G0W0@r²SCAN run on rhombohedral Hf4O5S3 in R3 finished: lowest direct Eg^QP (G0W0 from r2SCAN) = 5.07 eV, minimum direct gap minus fundamental gap from G0W0 on top of r2SCAN = 0.43 eV
HSE06 hybrid DFT run on scheelite-type O4PbW finished: magnetization M = 0.00 μ_B/atom
r2SCAN meta-GGA run on tetragonal Lu3Zn4 in I4/mmm finished: bulk elastic modulus = 74 GPa
r2SCAN meta-GGA run on cubic Cl6Lu2Rb in Fm-3m finished: bulk elastic modulus = 41 GPa
r²SCAN+rVV10 run on RbTaBr6 in R-3 finished: E_form = -1.32 eV per atom
HSE06 hybrid DFT run on Li2Fe4O7 in P21 finished: E_form = -1.83 eV per atom
r2SCAN meta-GGA run on Y2RuGa3 in Cmcm finished: magnetization M = 0.00 μ_B/atom
HSE06 hybrid DFT run on HfI2Cl in Amm2 finished: magnetization M = 0.00 μ_B/atom
r2SCAN meta-GGA run on trigonal F6LiP in P-31c finished: magnetization M = 0.00 μ_B/atom
r2SCAN meta-GGA run on hexagonal AcI6Pr in P-6 (remark: 4f moments left out) finished: magnetization M = 0.00 μ_B/atom
r2SCAN meta-GGA run on monoclinic InPt2Sr2 in C2/c, element: H finished: mean binding energy of hydrogen in the interstices = 0.09 eV per atom, volumetric strain ΔV/V0 due to filling with H = 18.3 %, inserted H per f.u. = 2, decomposition energy after filling with hydrogen (negative if stable) = 117 meV atom⁻¹
r²SCAN fit to orders, Monte Carlo run on LiCrTe2 in Fd-3m, transition: Curie finished: Curie point from a fit to magnetic orderings = 134 K
r²SCAN+rVV10 run on monoclinic Cl6Sn2Zn in P2/c finished: calculated band gap = 3.54 eV
GGA-PBEsol run on trigonal F6Pb2Zn in P31c finished: magnetization M = 0.00 μ_B/atom
r²SCAN+U run on tetragonal Co2FeO4 in I41/amd finished: density ρ = 5.43 g/cm³, energy relative to competing phases = 81 meV atom⁻¹, density of states at the Fermi level = 0.23 per eV per atom
r2SCAN meta-GGA run on triclinic Cr2CuMnO6 in P1 finished: energy relative to competing phases = 27 meV atom⁻¹
r2SCAN meta-GGA run on NiPt2In6 in I4/mmm finished: mean atomic volume = 21.1 Å³ per atom
rev-vdW-DF2 run on SrGa2Se4 in I-4 finished: mean atomic volume = 27.4 Å³ per atom
r2SCAN meta-GGA run on hexagonal GdNiPb in P-62m finished: largest site-resolved magnetic moment = 7.10 μB, magnetic polarization J = 1.33 T, spin polarization ratio at the Fermi energy (absolute value) = 1 %, FM stabilisation energy against the most favourable competing order = 5 meV per magnetic atom
r2SCAN meta-GGA run on orthorhombic Ag3B5O9 in P212121 finished: magnetization M = 0.00 μ_B/atom
r2SCAN meta-GGA run on Li2Fe3Ni9SiP6 in P-6 finished: largest site-resolved magnetic moment = 2.36 μB, magnetic polarization J = 0.30 T, spin polarization ratio at the Fermi energy (absolute value) = 20 %, FM stabilisation energy against the most favourable competing order = 6 meV per magnetic atom
r2SCAN meta-GGA run on Na2Hg3F12 in C2/m finished: largest site-resolved magnetic moment = 0.33 μB, magnetic polarization J = 0.00 T, FM stabilisation energy against the most favourable competing order = -2 meV per magnetic atom
r2SCAN meta-GGA run on La2Cu6Al11 in R-3m finished: calculated band gap = 0.00 eV
Slack's formula on r²SCAN's elastic constants run on trigonal Ca3Li5MnN6 in P31m finished: lattice thermal conductivity at 300 K from the Slack model = 10.5 W m-1 K-1
r²SCAN+rVV10 run on rhombohedral HeNiO2 in R-3m finished: magnetization M = 0.00 μ_B/atom
r2SCAN meta-GGA run on U2TaC3 in P-6m2 finished: largest site-resolved magnetic moment = 1.30 μB, magnetic polarization J = 0.23 T, spin polarization ratio at the Fermi energy (absolute value) = 29 %, FM stabilisation energy against the most favourable competing order = -13 meV per magnetic atom
r²SCAN+rVV10 run on triclinic ordered LaI2.25Br0.75 in P1 finished: magnetization M = 0.00 μ_B/atom
GGA-PBE run on perovskite CrInO3 finished: density ρ = 6.61 g/cm³, energy relative to competing phases = 71 meV atom⁻¹, E_coh per atom = 4.86 eV per atom
r2SCAN meta-GGA run on tetragonal AlF4HRb2 in P4/mmm finished: density ρ = 3.22 g/cm³, energy relative to competing phases = 21 meV atom⁻¹, E_coh per atom = 4.23 eV per atom
r²SCAN+U run on Na3VCl6 in P21/c finished: E_form = -1.84 eV per atom
r2SCAN meta-GGA run on monoclinic LaMgO6RuSr in P21/m finished: largest site-resolved magnetic moment = 1.52 μB, magnetic polarization J = 0.00 T, FM stabilisation energy against the most favourable competing order = -35 meV per magnetic atom
r²SCAN+U run on cubic Al2Fe3O12Si3 in Ia-3d finished: bulk elastic modulus = 179 GPa; vs observed: bulk modulus = 174.6 GPa (isothermal)